{"compound": "(0001)-oriented ilmenite-type CoO3Ti surface", "system": "d_slab = 13.8 Å", "method": "r²SCAN", "magnetic moment [μB per atom]": 0.60}
{"compound": "(100)-oriented Hf2Ir2La surface", "space_group": "I4/mmm, no. 139", "system": "d_slab = 8.9 Å", "method": "HSE", "average DOS within approximately ±0.2 eV of the Fermi level [states/eV per atom]": 0.971}
{"compound": "(110)-oriented Al3Au4 surface", "space_group": "I4/mmm, no. 139", "system": "d_slab = 4.9 Å", "method": "GGA-PBEsol", "specific surface energy [J/m^2]": 0.79}
{"compound": "La5ScZn4", "system": "(110)-oriented slab, ~8 Å thick", "method": "optPBE-vdW", "average DOS within approximately ±0.2 eV of the Fermi level [states/eV per atom]": 1.179}
{"compound": "Ge2Si", "space_group": "P21", "system": "neutral Li interstitial, 24-atom cell, Si-rich", "method": "HSE", "remark": "doubtful: it includes the strain energy of another functional's geometry", "energy of formation [eV]": 0.65}
{"compound": "HgLa4Pt6Sn8Zn", "space_group": "I-42m, no. 121", "method": "r²SCAN", "volume [A^3/atom]": 23.1}
{"compound": "(10-10)-oriented CoRh2 surface", "space_group": "P-3m1, no. 164", "system": "d_slab = 6.8 Å", "method": "GGA-PBEsol", "magnetic moment [μB per atom]": 0.67}
{"compound": "Te6VZr2", "space_group": "C2/m, no. 12", "method": "rVV10", "frequency of the lowest Γ-point optical mode (negative values denote imaginary frequencies) [cm-1]": 46.89}
{"compound": "(010)-oriented IrPdSi2 surface", "space_group": "Pmc2_1, no. 26", "system": "d_slab = 6.1 Å", "method": "optB88-vdW", "average DOS within approximately ±0.2 eV of the Fermi level [states/eV per atom]": 0.295}
{"compound": "(001)-oriented Cl4Cu2KLi surface", "space_group": "I222, no. 23", "system": "d_slab = 16.0 Å", "method": "rev-vdW-DF2", "remark": "doubtful: the result may owe much to the strain of another method's geometry", "E_vac − E_VBM [eV]": 5.47}
{"compound": "CaInNSr2", "space_group": "P4/mmm, no. 123", "system": "lanthanum at the strontium position (La(Sr)), 1 in every 16 substituted", "method": "r²SCAN", "average DOS within approximately ±0.4 eV of the Fermi level [states/eV per atom]": 0.769}
{"compound": "V2Cr3", "space_group": "I4/mmm", "system": "neutral Cr-on-V antisite, 25-atom cell, V-rich", "method": "AM05", "remark": "doubtful: it includes the strain energy of another functional's geometry", "energy of formation [eV]": 0.33}
{"compound": "Ca3Ag2AuPSb2", "space_group": "Amm2", "method": "BEEF-vdW", "formation energy per atom [eV/atom]": -0.69}
{"compound": "AcHO", "space_group": "F-43m, no. 216", "system": "sulfur at the oxygen position (S(O)), 1 in every 8 substituted", "method": "HSE", "theoretical maximum gap around the Fermi energy [eV]": 4.398, "theoretical energy gap between occupied and unoccupied states [eV]": 4.398}
{"compound": "(001)-oriented BaBr2H4O2 surface", "space_group": "C2/c, no. 15", "system": "d_slab = 15.2 Å", "method": "r2SCAN-L", "E_vac − E_VBM [eV]": 6.45}
{"compound": "Br5ClHgInTl", "space_group": "P1, no. 1", "method": "DFT-LDA", "remark": "doubtful: it relaxed to a cell whose proportions differ from the given one's by over 8%", "formation energy per atom [eV/atom]": -1.10}
{"compound": "Ag6Cd2HgS6Se6Sn3", "space_group": "P1, no. 1", "method": "GGA-PBEsol", "mixing enthalpy with respect to P1 Ag2HgSnS2Se2 and P1 Ag2CdSnS2Se2 [meV/atom]": -0.166}
{"compound": "CsP3Zn4", "space_group": "P4/mmm, no. 123", "system": "selenium at the phosphorus position (Se(P)) (8-fold site), 1 in every 12 substituted", "method": "HSE", "theoretical maximum gap around the Fermi energy [eV]": 0.528, "theoretical energy gap between occupied and unoccupied states [eV]": 0.000}
{"compound": "Sc2Se3", "space_group": "R-3m, no. 166", "system": "atomically thin sheet, 1L", "method": "sX-LDA", "theoretical lowest direct bandgap [eV]": 2.825, "experiment": "bulk Sc2Se3 (Fddd): band gap = 2.13 eV"}
{"compound": "BiNbO4", "space_group": "P-1", "system": "Au substituting for Nb (site 1 of 2), 1 in 4", "method": "HSE03", "remark": "doubtful", "theoretical maximum gap around the Fermi energy [eV]": 1.761, "experiment": "undoped BiNbO4 (P-1): band gap = 3.36 eV (powder, diffuse reflectance)"}
{"compound": "CoMg4", "space_group": "Pm-3m, no. 221", "method": "GGA-PBEsol", "volume [A^3/atom]": 21.8}
{"compound": "Mo6Nb", "space_group": "R-3m, no. 166", "method": "PET-MAD-S 1.6 (machine-learned potential)", "formation energy per atom [eV/atom]": -0.04}
{"compound": "Zr2TiNbN4", "space_group": "P-6m2", "system": "(11-20) surface, 6.1 Å film", "method": "r²SCAN", "theoretical band-gap energy [eV]": 0.00}
{"compound": "Au8Cu2Mn", "system": "(110)-oriented slab, thickness: approx. 8 Å, indexing: ordered cell, substitution: Ag for outermost Au", "method": "WC", "magnetic moment [μB per atom]": 0.40}
{"compound": "AgCuIrMg3Y3", "space_group": "P3, no. 143", "system": "neutral copper on the magnesium site (Cu(Mg)), periodic cell with 27 atoms", "method": "r²SCAN", "average DOS within approximately ±0.4 eV of the Fermi level [states/eV per atom]": 0.706}
{"compound": "CSi11", "space_group": "P3m1, no. 156", "system": "arsenic at the silicon position (As(Si)) (site 4 of 11), with 2.27% arsenic", "method": "vdW-DF-cx", "average DOS within approximately ±0.4 eV of the Fermi level [states/eV per atom]": 0.117}
{"compound": "(11-20)-oriented Al4Ge2NiY surface", "space_group": "R-3m, no. 166", "system": "d_slab = 8.1 Å", "method": "HSE", "work function Φ [eV]": 4.21}
{"compound": "BeZn4Se3Te2", "space_group": "Imm2", "system": "Al substituting for Zn (site 2 of 4), 1 in 12", "method": "GGA-PBEsol", "substitution energy E_sub [eV]": 1.23}
{"compound": "ScPt2In", "system": "(110) film, about 9 Å thick, with Mg for the outermost In", "method": "MS0", "remark": "doubtful", "average DOS within approximately ±0.2 eV of the Fermi level [states/eV per atom]": 0.521}
{"compound": "Ga3In3PSb5", "space_group": "Cm, no. 8", "method": "GGA-PBEsol", "Voigt–Reuss–Hill shear modulus [GPa]": 26.50, "Hill-averaged Young's modulus [GPa]": 67.58, "isotropic Poisson ratio (VRH)": 0.275, "empirically predicted hardness HV [GPa]": 4.002}
{"compound": "AgPd3", "space_group": "Cmmm, no. 65", "system": "cadmium at the palladium position (Cd(Pd)) (next to 4 Ag and 8 Pd), 1 in every 27 substituted", "method": "HSEsol", "average DOS within approximately ±0.4 eV of the Fermi level [states/eV per atom]": 0.646}
{"compound": "Mo3WCr2Pd2N2", "space_group": "Fmmm", "method": "r²SCAN", "remark": "doubtful", "crystallographic density Dx [g/cm³]": 10.25, "average nearest-neighbor distance [Å]": 2.181, "a-axis lattice constant [Å]": 7.960, "b-axis lattice constant [Å]": 8.144, "lattice parameter c [Å]": 8.165, "average nearest-neighbor distance around Mo (CN = 2) [Å]": 2.041}